{"compound": "Sr₄ICl₇", "space_group": "Pm, monoclinic", "method": "LDA", "enthalpy of formation [eV atom⁻¹]": -2.66}
{"compound": "WSnS₄", "space_group": "Imma, orthorhombic", "system": "under uniaxial strain of +0.5% in the [010] direction", "method": "PBEsol", "mean density of states in a window of roughly ±0.4 eV centred on E_F [states/eV per atom]": 0.390, "elastic strain energy [meV atom⁻¹]": 0.080, "uniaxial stress (tension positive) [GPa]": 0.171}
{"compound": "sellaite (MgF₂)", "measured": "a = 4.64, c = 3.06 Å (rutile), density = 3.18 g/cm³ (Irtran 1)", "method": "PBE", "lattice parameter a [Å]": 4.684, "lattice constant c [Å]": 3.084, "crystallographic density D_x [g/cm³]": 3.058, "average nearest-neighbor distance ⟨d_NN⟩ [Å]": 2.010, "shortest bond length from Mg to its first coordination sphere [Å]": 2.010, "longest center-to-vertex distance in the Mg coordination polyhedron [Å]": 2.019}
{"compound": "AgInSn", "space_group": "Cm, monoclinic", "method": "PET-OMat-S (machine-learned potential)", "G_Hill [GPa]": 10.55, "E_VRH [GPa]": 29.39, "VRH Poisson's ratio": 0.392, "polycrystalline longitudinal elastic wave velocity v_l [km s⁻¹]": 2.838, "speed of sound (shear waves, polycrystal) [km s⁻¹]": 1.195, "θ_D from the mean sound velocity [K]": 136.6}
{"compound": "stannite-type Cu₂CdSnSe₄", "measured": "a = 5.819 Å (tetragonal), density = 5.76 g/cm³ (tetragonal, experimental)", "method": "r²SCAN", "lattice parameter a [Å]": 5.856, "lattice constant c [Å]": 11.47, "crystallographic density D_x [g/cm³]": 5.691, "average nearest-neighbor distance ⟨d_NN⟩ [Å]": 2.473, "shortest bond length from Sn to its first coordination sphere [Å]": 2.584, "longest center-to-vertex distance in the Sn coordination polyhedron [Å]": 2.584}
{"compound": "YInN2", "space_group": "P3m1", "method": "MACE-MPA-0 (machine-learned potential)", "enthalpy of formation [eV atom⁻¹]": -0.72}
{"compound": "HfZrSi₂O₈", "space_group": "Pm, monoclinic", "system": "constrained to the HfZrTi₂O₈ lattice", "method": "SCAN", "CBM effective mass [mₑ]": 1.29}
{"compound": "Nb₃Si", "space_group": "Pm3̄n, cubic", "system": "constrained to the Mo₃Si lattice", "method": "PBE", "DOS at E_F [states/eV per atom]": 1.121, "G_Hill [GPa]": 129.3, "E_VRH [GPa]": 338.2, "elastic modulus C11 [GPa]": 528.5, "elastic modulus C12 [GPa]": 175.8, "elastic modulus C44 [GPa]": 104.8}
{"compound": "Sn", "space_group": "Pm3̄m, cubic", "measured": "Sn (I41/amd): volume = 27.05 Å³/atom (diffraction)", "method": "PW91", "volume per atom [Å³/atom]": 29.9}
{"compound": "AgInAsCl", "space_group": "I212121", "system": "+1% biaxial strain in the (001) plane", "method": "r2SCAN+D3(BJ)", "calculated smallest direct gap [eV]": 0.785}
{"compound": "PtPd₃Si₄", "space_group": "Pm, monoclinic", "method": "AM05", "mean density of states in a window of roughly ±0.2 eV centred on E_F [states/eV per atom]": 0.247}
{"compound": "Sn3GeSi2N8", "space_group": "Pm", "system": "-0.75% uniaxial strain along [010]", "method": "PBE", "lattice parameter a [Å]": 8.328, "b [Å]": 3.180, "lattice constant c [Å]": 8.361, "crystallographic density D_x [g/cm³]": 5.146, "average nearest-neighbor distance ⟨d_NN⟩ [Å]": 1.853, "shortest bond length from N to its first coordination sphere [Å]": 1.733}
{"compound": "VMoGeSi₃", "space_group": "Amm2, orthorhombic", "system": "under 3 GPa pressure", "method": "r²SCAN", "volume per atom [Å³/atom]": 13.2}
{"compound": "RbFeMo₂O₈", "space_group": "P3̄m1, trigonal", "system": "under uniaxial strain of +3% in the [11̄00] direction", "method": "PBE+U", "total magnetic moment per atom [μ_B/atom]": 0.42}
{"compound": "FeF₂", "space_group": "P4₂/mnm, tetragonal", "measured": "ordered moment = 3.93 μB (rutile, single crystal, for Fe, high-energy nonresonant magnetic x-ray diffraction)", "method": "AM05", "remark": "not the ground state", "mean density of states in a window of roughly ±0.2 eV centred on E_F [states/eV per atom]": 0.800, "spin polarisation of the electronic states near the Fermi level [%]": -100, "maximum atom-resolved spin moment [μ_B]": 3.660}
{"compound": "SiO₂", "space_group": "C222₁, orthorhombic", "system": "ε_biax = -4.5% in the (100) plane", "method": "r²SCAN", "elastic strain energy [meV atom⁻¹]": 20.50, "half-trace of the in-plane stress tensor (compression negative) [GPa]": -4.849}
{"compound": "Nb2W2SSe7", "space_group": "Pm", "system": "+2% biaxial strain in the (001) plane", "method": "LDA", "mean density of states in a window of roughly ±0.4 eV centred on E_F [states/eV per atom]": 0.451}
{"compound": "InGaN₂", "space_group": "P3m1, trigonal", "method": "SevenNet-l3i5 (machine-learned potential)", "remark": "without LO-TO splitting", "highest Γ-point phonon frequency [cm⁻¹]": 608}
{"compound": "CaZn₉Co₂", "space_group": "P6/mmm, hexagonal", "method": "PBEsol", "mean density of states in a window of roughly ±0.4 eV centred on E_F [states/eV per atom]": 0.531}
{"compound": "MnCuAsBr", "space_group": "P3m1, trigonal", "system": "under 4 GPa pressure", "method": "LDA", "total magnetic moment per atom [μ_B/atom]": 0.98}
{"compound": "Ag₅PS₄Cl₂", "space_group": "Amm2, orthorhombic", "method": "PBE+D3", "CBM effective mass [mₑ]": 0.23}
{"compound": "Ta₃NbC₄", "space_group": "Pmm2, orthorhombic", "system": "under uniaxial strain of +0.5% in the [001] direction", "method": "PBE", "mean density of states in a window of roughly ±0.2 eV centred on E_F [states/eV per atom]": 0.849, "elastic strain energy [meV atom⁻¹]": 0.375, "uniaxial stress (tension positive) [GPa]": 2.160}
{"compound": "In4TeSeS2", "space_group": "P3m1", "method": "r2SCAN+D3(BJ)", "elastic modulus C13 [GPa]": 11.95, "elastic modulus C33 [GPa]": 30.79, "elastic modulus C44 [GPa]": 9.71, "VRH Poisson's ratio": 0.260}
{"compound": "In₂GaAlO₆", "space_group": "P6̄m2, hexagonal", "system": "[112̄0] axis strained by +3%, remaining dimensions unchanged", "method": "LDA", "remark": "doubtful", "elastic strain energy [meV atom⁻¹]": 8.953}
{"compound": "SnGeTe₂", "space_group": "Fd3̄m, cubic", "method": "r²SCAN", "E − E(R3̄m ordering) [meV atom⁻¹]": 0.068}
{"compound": "Co₅Pd₃", "space_group": "C2/m, monoclinic", "system": "under uniaxial strain of -4.5% in the [010] direction", "method": "MEAM (force field)", "volume per atom [Å³/atom]": 12.5}
{"compound": "WSe2", "system": "sheet, +2% biaxial strain in its plane", "method": "rSCAN", "VBM depth below vacuum [eV]": 5.48}
{"compound": "monoclinic WO₃", "space_group": "P2₁/c, monoclinic", "system": "under 2 GPa pressure", "measured": "WO3 (P21/c) at ambient pressure: volume = 13.22 Å³/atom (diffraction)", "method": "PBE", "volume per atom [Å³/atom]": 13.7}
{"compound": "AlN", "space_group": "Fm3̄m, cubic", "system": "[111] axis strained by +2%, remaining dimensions unchanged", "measured": "unstrained AlN (2H, P63mc): band gap = 6.2 eV (300 K)", "method": "PBE", "calculated E_gap [eV]": 4.22}
{"compound": "Ba2YInSe5", "space_group": "Cmc21", "system": "+1% biaxial strain in the (001) plane", "measured": "Ba2YInSe5 (Cmc21): a = 4.252, b = 18.74, c = 13.271 Å (153 K, diffraction, on the paper's own axes)", "method": "r²SCAN", "lattice parameter a [Å]": 4.331, "b [Å]": 19.19, "lattice constant c [Å]": 13.30, "crystallographic density D_x [g/cm³]": 5.248, "average nearest-neighbor distance ⟨d_NN⟩ [Å]": 2.816, "shortest bond length from Ba to its first coordination sphere [Å]": 3.277}
{"compound": "Hf3ZrO8", "space_group": "P-4m2", "system": "+1% biaxial strain in the (100) plane", "method": "PBE", "volume per atom [Å³/atom]": 11.4}
{"compound": "TaNbMo₂Al₁₂", "space_group": "Pmmm, orthorhombic", "system": "under uniaxial strain of -1.2% in the [100] direction", "method": "MACE-MPA-0 (machine-learned potential)", "elastic strain energy [meV atom⁻¹]": 0.854, "uniaxial stress (tension positive) [GPa]": -1.510}